Calculated properties

InNbO3 (#160) was studied in DFT-HSE06, where its calculated band gap equals 1.30 eV.
Within DFT-HSE06, MnTaO4 (P-1) is found to have a calculated band gap of 2.99 eV.
Bi17In6AlO36 (#1) was studied in r2SCANh, where its calculated band gap equals 3.12 eV.
Within DFT-HSE06, Ba3Lu4O9 (#146) is found to have a calculated band gap of 5.07 eV. In the lab, it shows a band gap of 5.64 eV (powder, diffuse reflectance).
Within r2SCANh, PbMg11Zn24O36 (Fmm2) is found to have a calculated band gap of 2.11 eV.
MgBe2Se3 (#9) was studied in DFT-HSE06, where its calculated band gap equals 3.56 eV.
Within r2SCAN+U, barium hypomanganate (#166) is found to have a calculated band gap of 2.12 eV.
Within DFT-HSE06, Rb3Au3I8 (#15) is found to have a calculated band gap of 1.32 eV.
LiInGeSe4 (I-4) (no spin) was studied in r2SCAN+rVV10, where its calculated band gap equals 1.99 eV.
HgCd2Te3 (#9) was studied in HSE06+D3, where its calculated band gap equals 1.13 eV.
rhombohedral perovskite potassium metaniobate was studied in DD-r2SCANH with spin-orbit coupling, where its calculated band gap equals 4.33 eV.
Hg2Cd2ZnTe5 (#119) was studied in HSE06+D3, where its calculated band gap equals 0.98 eV.
pyrochlore Lu2Ge2O7 (Fd-3m) was studied in DFT-HSE06, where its calculated band gap equals 5.30 eV.
alpha-PbO2-type germanium(IV) oxide was studied in DFT-HSE06, where its calculated band gap equals 4.07 eV. In the lab, GeO2 (rutile, P42/mnm) shows a band gap of 4.68 eV.
Within G0W0 with spin-orbit coupling, Ti3GeO8 (C222) is found to have a calculated band gap of 4.19 eV.
Within r2SCAN0, Ca8Pt6Al(PF6)F42 (#148) (without spin polarization) is found to have a calculated band gap of 6.34 eV.
Zn2MnTa2O8 (#15) was studied in DFT-HSE06, where its calculated band gap equals 4.30 eV.
Within DFT-HSE06, silicon(IV) selenide (#14) is found to have a calculated band gap of 2.91 eV. Experiment gives SiSe2 (phase not stated) a band gap of 2.4 eV.
Cs8MnAu8I15Br8 (#1) was studied in HSEsol, where its calculated band gap equals 0.00 eV.
Fe4CoGa2 (R-3m) was studied in DFT-r2SCAN, where its calculated band gap equals 0.00 eV.
Within DFT-HSE06, Bi16Ti15WO56 (#2) is found to have a calculated band gap of 0.73 eV.
Within DFT-HSE06, RuTa3S8 (#44) is found to have a calculated band gap of 0.00 eV.
Within DFT-HSE06, Li2ZnSnSe4 (#7) is found to have a calculated band gap of 2.60 eV. Experimentally, Li2ZnSnSe4 (Pc) has a band gap of 1.87 eV (monoclinic).
defect chalcopyrite cadmium gallium sulfide was studied in DFT-HSE06, where its calculated band gap equals 3.30 eV. Experiment gives CdGa2S4 (I-4) a band gap of 3.44 eV (single crystal, photoelectric measurements).